ScInN2 [R-3m], -1.2% biaxial strain in the (10-10) plane by PBEsol → out-of-plane strain normal to (10-10) 0.719 %
c-BN by PET-OMAD-S (machine-learned potential) → bulk modulus K 364 GPa; vs experiment: bulk modulus 377 GPa (synchrotron powder diffraction in a diamond anvil cell to 66 GPa)